Computed values

monoclinic AuITe in P21/c, geometry optimized at the r²SCAN+rVV10 level by LC-ωPBE → calculated band gap 5.15 eV; vs experiment: optical gap 0.9 eV (approximate value, spectral reflectance)
claudetite I (As2O3) by BEEF-vdW → calculated band gap 4.13 eV; vs experiment: band gap 4.0 eV (monoclinic)
orthorhombic barium lanthanum indium selenide BaLa2In2Se7 in Pbam, geometry optimized at the r²SCAN+rVV10 level by G₀W₀@HSE06 → calculated band gap 1.92 eV
monoclinic GeP4Rb4S12 in C2/c, geometry optimized at the r²SCAN+rVV10 level by r²SCANh → calculated band gap 3.09 eV; vs experiment: GeP4Rb4S12 (monoclinic): band gap 3.0 eV
B1 SSr, geometry optimized at the r²SCAN+rVV10 level by mTASK → calculated band gap 4.53 eV; vs experiment: band gap 4.3 eV (face-centred cubic)
magnesite (MgCO3) in R-3c by HSE → calculated band gap 7.19 eV
monoclinic lithium zinc tin selenide Li2ZnSnSe4 in Pc by MS2 → calculated band gap 1.95 eV; vs experiment: band gap 2.0 eV (monoclinic)
monoclinic CaB3O3(OH)5·4H2O in P21/c by SCAN (remark: it relaxed far from the starting structure) → calculated band gap 5.77 eV
antifluorite Na2O by HSE → calculated band gap 3.42 eV
Sm2O3 in C2/m, on the r2SCAN structure by HSE (remark: 4f levels left out) → calculated band gap 5.26 eV; vs experiment: Sm2O3 (B-form, C2/m): optical gap 5.04 eV (film, 298 K, UV absorption edge)
monoclinic potassium copper sulfide KCu3S2 in C2/m by SCAN → calculated band gap 0.76 eV; vs experiment: band gap 1.46 eV (powder, UV-vis absorption)
orthorhombic silver tin selenide Ag8SnSe6 in Pmn21 by vdW-DF3-opt2 (remark: it relaxed far from the starting structure) → calculated band gap 0.00 eV; vs experiment: band gap 0.82 eV